Simulation summary

We ran GGA-PBEsol on Fe5GaSn2 (P4/mmm) and found that its net moment is 1.14 μB per atom.
We ran OFR2 on hexagonal MnNi6Zn (P-6m2) (-1.2% axial strain in the [1-100] direction) and found that its density of states within about 0.2 eV of the Fermi level is 0.848 states/eV per atom, its spin polarisation near the Fermi level is -44.27 % and its largest spin moment on one atom is 3.366 μB.
When Ca3Mg2Cu2As4 (P-3m1) is calculated with vdW-DF-C09, the volume is 21.0 Å³ per atom.
When trigonal H6MnNaRb2 (P-3m1) is calculated with GGA-PBEsol, the elastic constant C44 is 4.44 GPa, the largest spin moment on one atom is 2.076 μB, the Poisson's ratio (Hill average) is 0.233, the longitudinal speed of sound in a polycrystal is 3.117 km/s, the transverse speed of sound in a polycrystal is 1.840 km/s and the elastic Debye temperature is 235.2 K.
When tetragonal Bi2OS2 (P4/nmm) is calculated with HSE06+D3(BJ), the energy of formation is -0.78 eV per atom.
We ran HSE06 hybrid DFT on TaPt3 (I4/mmm) and found that its lowest optical phonon at the zone centre (negative if imaginary) is 74.77 cm⁻¹.
When monoclinic N2Sc4Se3 (C2/m) is calculated with HSE06 hybrid DFT, the lattice constant a is 12.52 Å, the lattice constant b is 3.684 Å, the lattice constant c is 9.564 Å, the density is 4.308 g/cm³, the mean distance to the nearest neighbour is 2.234 Å and the β of the conventional cell is 129.0 °.
We ran GGA-PBEsol on CsCdInP2 (C2/m) and found that its hole mass (harmonic mean over directions) is 0.746 m_e.
We ran PET-MAD-S 1.6 (machine-learned potential) on orthorhombic CdInPt10 (Cmmm) (-0.8% equibiaxial strain in (001)) and found that its volume is 15.8 Å³ per atom.
We ran DFT-LDA on orthorhombic ordered Ga0.25Al0.75P (Pmm2) (+0.75% equibiaxial strain in (100)) and found that its calculated smallest direct gap is 1.436 eV.
When trigonal Ta2W7 (P-3m1) is calculated with BLYP (remark: doubtful: it includes the strain energy of another functional's geometry), the energy of formation is -0.06 eV per atom.
When Lu3NbO7 (Pnma) is calculated with HSE06 hybrid DFT, the calculated smallest direct gap is 4.407 eV. When Lu3NbO7 (alloy, Fm-3m) is measured, the band gap is 3.8 eV (absorption edge in optical transmission).
We ran GGA-PBEsol on U (Cmcm) and found that its bulk modulus is 171 GPa. Experiment gives it a bulk modulus of 113 GPa (single crystal, 300 K, isotropic average of measured single-crystal elastic constants).
When rhombohedral CdI2 (cadmium diiodide) (R-3m) is calculated with rVV10, the lattice constant a is 4.312 Å, the lattice constant c is 40.89 Å, the density is 5.543 g/cm³ and the mean distance to the nearest neighbour is 3.043 Å. Measurements on CdI2 (α, hexagonal) find a density of 5.67 g/cm³ (303 K).
We ran r2SCAN meta-GGA on rhombohedral Hg4MgS2Se3 (R3m) (-1.5% equibiaxial strain in (0001)) and found that its strain normal to the (0001) plane is 1.364 %.
When Co2NiAl5 (I4mm) (+2.4% uniaxial strain along [100]) is calculated with HSE06 hybrid DFT, the density of states within about 0.2 eV of the Fermi level is 0.309 states/eV per atom.
We ran GGA-PBEsol on rhombohedral InN2Zr (R-3m) and found that its volume is 12.5 Å³ per atom.
When tetragonal AlCuO4Si (I-4) is calculated with GGA-PBEsol, the lowest optical phonon at the zone centre (negative if imaginary) is 57.51 cm⁻¹.
When BaZnGeS4 (P21/m) is calculated with GGA-PBEsol, the calculated smallest direct gap is 1.665 eV.
We ran mBEEF on orthorhombic MgPd2Zr (Cmmm) and found that its density of states within about 0.2 eV of the Fermi level is 0.615 states/eV per atom.
We ran r2SCAN meta-GGA on Ni2In3 (P-3m1) (-2.4% uniaxial strain along [0001]) and found that its lattice constant a is 4.408 Å, its lattice constant c is 5.189 Å, its density is 8.782 g/cm³, its mean distance to the nearest neighbour is 2.587 Å, its shortest distance from In to its first shell of neighbours is 2.571 Å and its longest distance from In to its first shell of neighbours is 3.140 Å. Experiment gives unstrained Ni2In3 (P-3m1) a = 4.39 Å (experimental value quoted from a crystallographic compilation).
We ran optB88-vdW on tetragonal tungstia (P4/ncc) (+1.2% axial strain in the [100] direction) and found that its calculated band gap is 0.48 eV. In the lab, unstrained WO3 (monoclinic, P21/c) shows a band gap of 2.8 eV.
We ran MACE-MPA-0 (machine-learned potential) on tetragonal Ag4Ca2Ge3Sc (P-4m2) and found that its energy of formation is -0.33 eV per atom.
When trigonal Al3As2B3P4 (P3m1) is calculated with HSE06 hybrid DFT, the elastic constant C13 is 50.73 GPa, the elastic constant C33 is 275.9 GPa, the elastic constant C44 is 59.75 GPa, the Poisson's ratio (Hill average) is 0.225, the Vickers hardness (empirical estimate) is 10.87 GPa and the longitudinal speed of sound in a polycrystal is 7.934 km/s.